Compound	Symmetry	System	Functional	Remark	Result	measured
InB4N5	I-4m2	-	HSE06 hybrid DFT	-	lowest zone-center optical phonon frequency (negative if imaginary) 135.5 cm⁻¹	-
Zr-Rh-Bi compound ZrRhBi	F-43m	+2% (001) biaxial strain, out-of-plane dimension fixed	RS-DDH	-	calculated direct gap E_g,dir 1.086 eV	-
Cd₃HgSb₄AsP₃	Cm	-	HSE06 hybrid DFT	-	ΔE_f 0.16 eV per atom	-
Al₄PAsSb₂	Pmm2	-	PET-OMat-S (machine-learned potential)	without LO-TO splitting	maximum zone-center phonon frequency (no LO-TO splitting) 386 cm⁻¹	-
ScHfZn4	P4/mmm	-	HSE06 hybrid DFT	-	lowest zone-center optical phonon frequency (negative if imaginary) 84.31 cm⁻¹	-
Ba₃Cd₂Sb₄ (barium cadmium antimonide)	C2/m	-	r2SCAN meta-GGA	-	average distance d_avg from Cd to the 4 nearest atoms 2.954 angstrom	-
TiMoTe₄ (titanium molybdenum telluride)	Pmmn	-	SCAN+rVV10	-	ΔE_f -0.40 eV per atom	-
Tl2SeBr6	I4/m	-	HSE06 hybrid DFT	-	a-axis length 7.406 angstrom; length of lattice vector c 10.85 angstrom; mass density 5.399 g/cm3; mean nearest-neighbour distance 2.778 angstrom; average distance d_avg from Tl to the 12 nearest atoms 3.755 angstrom	-
AuAg₂Sn₂Sb (gold silver tin antimonide)	R-3m	-	HSE06 hybrid DFT	-	calculated band-gap energy 0.00 eV	-
Au₂Hg₂Sc₂TeS₅	P1	-	HSE06 hybrid DFT	without LO-TO splitting	maximum zone-center phonon frequency (no LO-TO splitting) 364 cm⁻¹	-
H₂BiSbS₄	Cm	-	AFQMC	-	cohesive energy 2.994 eV per atom	-
CoO (cobalt oxide)	Cmc2₁	-	GGA-PBEsol	-	electronic density of states near the Fermi level (within about 0.4 eV) 0.838 states/eV per atom; maximum zone-centre phonon frequency ω_max of the modelled cell 515.0 cm⁻¹; largest single-site spin moment (m_max) 1.880 μ_B	CoO (NaCl type, Fm-3m): ordered moment = 3.8 μB (for Co, extrapolated to 0 K)
Ca2Ga2Al2Se3S5	P1	-	r2SCAN meta-GGA	-	conduction-band effective mass 0.49 m_e	-
KAlSnO₄ (potassium aluminum tin oxide)	I-4	-	r2SCAN+D3(BJ)-ATM	-	conduction-band effective mass 0.50 m_e	-
trigonal LiNbO₃	-	(11-20) biaxial strain, ε = +0.5%	GGA-PBEsol	without LO-TO splitting	maximum zone-center phonon frequency (no LO-TO splitting) 873 cm⁻¹	unstrained LiNbO3 (R-3): highest zone-centre phonon = 738 cm⁻¹ (powder, Raman scattering)
Ta₃Se (tantalum selenide)	Pm-3n	-	HSE06 hybrid DFT	without LO-TO splitting	maximum zone-center phonon frequency (no LO-TO splitting) 247 cm⁻¹	-
NaSbSe₂	R-3m	(11-20) biaxial strain, ε = -0.75%	PBEsol+D3(BJ)	-	calculated direct gap E_g,dir 0.812 eV	unstrained NaSbSe2 (Fm-3m): band gap = 1.3 eV (298 K, approximate)
Hf₃S₂Se₃Te	Cm	-	HISS	-	calculated band-gap energy 0.83 eV	-
Mo₂ZrCN₂	I4/mmm	-	r2SCAN meta-GGA	-	electronic density of states near the Fermi level (within about 0.4 eV) 0.482 states/eV per atom; maximum zone-centre phonon frequency ω_max of the modelled cell 709.5 cm⁻¹	-
MnP-type NiSi	-	-	optB86b-vdW	-	electronic density of states near the Fermi level (within about 0.2 eV) 0.278 states/eV per atom	-
Cs₂TaSCl₅	I4mm	-	rev-vdW-DF2	doubtful	conduction-band effective mass 1.67 m_e	-
HfCo3	Pm-3m	-	SCAN	-	calculated band-gap energy 0.00 eV	-
Y₂Se₃ (yttrium selenide)	C2/m	(001) biaxial strain, ε = +1.5%	HSE06 hybrid DFT	-	average volume per atom 29.4 Å³/atom	-
Ti-Sn compound Ti₃Sn	Pm-3n	-	r2SCAN meta-GGA	-	a-axis length 5.233 angstrom; mass density 6.079 g/cm3; mean nearest-neighbour distance 2.694 angstrom	Ti3Sn (P63/mmc): density = 6 g/cm³
Ba-Ca-Zn-Sn compound BaCaZn₂Sn₂	P-3m1	-	GGA-PBEsol	-	ΔE_f -0.55 eV per atom	-
GeSi₃C₃Sn	Pm	-	rSCAN	-	calculated band-gap energy 0.00 eV	-
Ca₃AlO (calcium aluminum oxide)	Pm-3m	uniaxial strain ∥ [110]: +1%	HSE03	doubtful: the k-mesh, or the interpolation on it, may be too coarse	strain energy per atom 0.757 meV/atom; uniaxial stress σ (positive in tension) 1.036 GPa	-
Pt-In compound Pt₃In	P6₃/mmc	-	HSEsol+SOC	-	electronic density of states near the Fermi level (within about 0.2 eV) 0.613 states/eV per atom	-
Sr₃Ag₂Mg₂P₄ (strontium silver magnesium phosphide)	P-3m1	(10-10) biaxial strain, ε = -1%	HSE06 hybrid DFT	-	average volume per atom 23.0 Å³/atom	-
HfTiRh₂As₂ (hafnium titanium rhodium arsenide)	P-4m2	-	RPA@r2SCAN	-	energy of mixing ΔE_mix (reference states: TiRhAs and HfRhAs, both in space group F-43m) 12.52 meV/atom	-
LaAuTe (lanthanum gold telluride)	P4/nmm	-	HISS	-	average volume per atom 29.2 Å³/atom	-
BaCa₃Zn₄Ge₄ (barium calcium zinc germanide)	C2/m	[001] axis strained by -2.4%, remaining dimensions unchanged	PET-OMAD-S (machine-learned potential)	-	lowest zone-center optical phonon frequency (negative if imaginary) 49.07 cm⁻¹	-